Calculated properties

rigid-ion Morse (force field) predicts that ZnScAlO4 (space group R3m) (at 4 GPa) has a volume of 10 Å^3/atom.

PBE+U gives orthorhombic Eu4Mg9Ni4Sm7 (space group Cmmm, no. 65) a volume of 27 Å^3/atom.

MACE-MPA-0 (machine-learned potential) gives monoclinic Pb4SSeTe2 (space group C2/m, no. 12) a volume of 32 Å^3/atom.

PET-OMat-S (machine-learned potential) predicts that μ-Co7Nb6 (space group R-3m, no. 166) has a volume of 14 Å^3/atom.

rVV10 gives orthorhombic Mo3Te8W (space group Imm2, no. 44) (uniaxial strain ε = -0.75% along [001]) a volume of 26 Å^3/atom.

PBEsol gives trigonal C3GeSi3Sn (space group P3m1, no. 156) a volume of 14 Å^3/atom.

PBEsol gives Sn2SiGeO8 (space group Immm) a volume of 10 Å^3/atom.

PBE gives cubic Si2Sn (space group Fm-3m, no. 225) a volume of 24 Å^3/atom.

PET-OMAD-S+D3(BJ) (machine-learned potential) gives hexagonal germanium carbide (space group P63/mmc, no. 194) a volume of 17 Å^3/atom.

When LaAlO3 (Pm-3m) is measured, the volume is 11.08 Å³/atom (diffraction). MACE-MPA-0+D3(BJ) (machine-learned potential) gives orthorhombic lanthanum aluminium oxide (space group Imma, no. 74) a volume of 11 Å^3/atom.

Experiment gives MnSO4 (Cmcm) a volume of 12.09 Å³/atom (diffraction). r2SCAN predicts that MnSO4 (space group Cmcm) (no spin) has a volume of 10 Å^3/atom.

PBE predicts that Zr3WRu2Si3 (space group Amm2) (+3% biaxial strain in the (001) plane) has a volume of 17 Å^3/atom.

PBEsol gives L11 CuNi a volume of 11 Å^3/atom.

PBE gives trigonal AlGaSb2 (space group P3m1, no. 156) a volume of 30 Å^3/atom.

PBEsol gives rhombohedral CrW4 (space group R-3m, no. 166) ((11-20) in-plane biaxial strain of -2%) a volume of 15 Å^3/atom.

Experiment gives LiBiO2 (Ibam) a volume of 14.51 Å³/atom (diffraction). PBE gives LiBiO2 (space group R-3m) a volume of 14 Å^3/atom.